{"compound": "ZrNb₂", "space_group": "I4/mmm, No. 139", "method": "DFT-r2SCAN", "bulk modulus B [GPa]": 130}
{"compound": "rock-salt BaSe", "space_group": "Fm3̄m, No. 225", "method": "DFT-r2SCAN", "average volume per atom [Å3/atom]": 36.7, "measured": "volume 35.94 Å³/atom (diffraction)"}
{"compound": "Cs₂ZnF₄", "space_group": "I4/mmm, No. 139", "method": "r2SCAN+rVV10", "average volume per atom [Å3/atom]": 18.3}
{"compound": "Mg₃TeO₆", "space_group": "R3̄, No. 148", "method": "a fit to the RPA's screening (on r2SCAN's bands)", "screening wave vector [Å⁻¹]": 1.42}
{"compound": "scheelite-type BaMoO₄", "space_group": "I4₁/a, No. 88", "system": "Co interstitial", "method": "the study of a defect (r2SCAN, against HSE06's band edges)", "defect formation energy for a midgap Fermi level, minimized over the allowed atomic chemical potentials [eV]": 1.14, "ΔEf of the interstitial (EF at mid-gap, μ of the pure element) [eV]": 1.14}
{"compound": "CaCu9Ga2", "space_group": "I41/amd", "method": "DFT-r2SCAN", "magnetic moment per atom [μ_B/atom]": 0.00}
{"compound": "GeNbSe", "space_group": "P4/nmm, No. 129", "method": "DFT-r2SCAN", "magnetic moment per atom [μ_B/atom]": 0.00}
{"compound": "Y3Ga4", "space_group": "Immm", "system": "(001) surface", "method": "DFT-r2SCAN", "specific surface energy [J m⁻²]": 0.87}
{"compound": "Fe₂CoB₂", "space_group": "Cmmm, No. 65", "method": "DFT-r2SCAN", "density [g/cm³]": 7.18, "decomposition energy ΔEd (compound minus competing phases) [meV atom⁻¹]": 81, "cohesive energy [eV/atom]": 5.47, "DOS at EF [per eV per atom]": 0.62}
{"compound": "Cu₂CdSiO₄", "space_group": "I4̄, No. 82", "method": "DFT-HSE06", "calculated smallest direct gap [eV]": 1.51, "calculated band gap with SOC [eV]": 0.94, "density [g/cm³]": 5.92, "decomposition energy ΔEd (compound minus competing phases) [meV atom⁻¹]": 235}
{"compound": "Na₂BSO₄F₃(110) surface", "space_group": "P1̄, No. 2", "method": "r2SCAN+rVV10", "specific surface energy [J m⁻²]": 0.36}
{"compound": "Mg5Te4Se", "space_group": "P3m1", "method": "DFT-HSE06", "calculated smallest direct gap [eV]": 2.71, "calculated band gap with SOC [eV]": 2.42}
{"compound": "Mg₂Ag₅Ga₃(110) surface", "space_group": "P4/mmm, No. 123", "method": "DFT-r2SCAN", "specific surface energy [J m⁻²]": 0.63}
{"compound": "CsK₂(311) surface", "space_group": "Fd3̄m, No. 227", "method": "RPBE", "workfunction [eV]": 2.11}
{"compound": "HfGe₂(021) surface", "space_group": "Cmcm, No. 63", "method": "DFT-r2SCAN", "specific surface energy [J m⁻²]": 1.05}
{"compound": "K₂BaMnV₂O₈", "space_group": "P3̄m1, No. 164", "method": "r2SCAN+U", "remark": "the magnetic order is undecided", "magnetic moment per atom [μ_B/atom]": 0.36}
{"compound": "Gd₃CdAlS₇", "space_group": "P6₃, No. 173", "method": "r2SCAN+U, at the ground state's structure", "estimated energy separation from the Ce³⁺ 5d state to the conduction band minimum [eV]": 0.10}
{"compound": "CaAg₂Te₂", "space_group": "P3̄m1, No. 164", "method": "DFT-HSE06", "calculated band gap [eV]": 1.80}
{"compound": "LiBiSn₃Te₅", "space_group": "R3m, No. 160", "method": "r2SCAN+rVV10", "magnetic moment per atom [μ_B/atom]": 0.00}
{"compound": "Co₃Pt₅", "space_group": "Cmmm, No. 65", "system": "O interstitial", "method": "DFT-r2SCAN", "interstitial oxygen binding energy [eV]": -0.51, "relaxation volume Ω_rel of an interstitial oxygen atom [Å^3]": 11.2, "change in total magnetic moment of the cell on adding one O atom [μ_B]": -0.12}
{"compound": "CdZn₂S₃", "space_group": "Cc, No. 9", "method": "DFT-r2SCAN", "ion-clamped dielectric constant (r²SCAN)": 5.48}
{"compound": "InAl₂As₃", "space_group": "Cc, No. 9", "system": "Li incorporated on the In sublattice", "method": "a hydrogen-like model (on r2SCAN+rVV10's band mass)", "remark": "a hydrogen-like estimate", "EA − EV [eV]": 0.04, "distance of the deepest charge transition level from the closer band edge [eV]": 0.17}
{"compound": "Fe₅Ni₇", "space_group": "C2/m, No. 12", "method": "DFT-r2SCAN", "maximum local magnetic moment [μ_B]": 3.01, "magnetization [T]": 1.68, "abs(P(EF)) [%]": 57, "E(lowest non-FM order) − E(FM) [meV per magnetic atom]": 65}
{"compound": "Ir₄Al₃Si", "space_group": "I4/mmm, No. 139", "method": "DFT-r2SCAN", "root mean square Fermi velocity [10⁵ m/s]": 10.35, "intraband plasma frequency for a-axis polarisation [eV]": 5.25, "ħω_p,b [eV]": 5.25, "plasma energy along the c direction [eV]": 8.34}
{"compound": "zinc-blende MgSe", "method": "RPA on RPBE's orbitals, for r2SCAN+rVV10's lowest face", "surface formation energy calculated within the random-phase approximation (RPA) [J m⁻²]": 0.60}
{"compound": "Fe₂VSe₃(101̄) surface", "space_group": "P2₁/m, No. 11", "method": "r2SCAN+rVV10", "ionization energy [eV]": 5.12}
{"compound": "MgB₂C₂", "space_group": "Pnnm, No. 58", "method": "r2SCAN+rVV10", "density [g/cm³]": 2.54, "decomposition energy ΔEd (compound minus competing phases) [meV atom⁻¹]": -113, "cohesive energy [eV/atom]": 6.19}
{"compound": "PbGd2O2", "space_group": "I4/mmm", "method": "DFT-r2SCAN", "magnetic moment per atom [μ_B/atom]": 0.00}
{"compound": "NdAg₆Zn₆(100) surface", "space_group": "Immm, No. 71", "method": "DFT-r2SCAN", "workfunction [eV]": 4.08}
{"compound": "Hg₇Cd₂₄PdTe₃₂", "space_group": "P2, No. 3", "method": "r2SCAN+rVV10", "E_f [eV/atom]": -0.41}
{"compound": "Li₂SrSe₂", "space_group": "P3̄m1, No. 164", "method": "DFT-r2SCAN", "E_f [eV/atom]": -1.80}
{"compound": "Cu₄In", "space_group": "Imma, No. 74", "method": "DFT-r2SCAN", "magnetic moment per atom [μ_B/atom]": 0.00}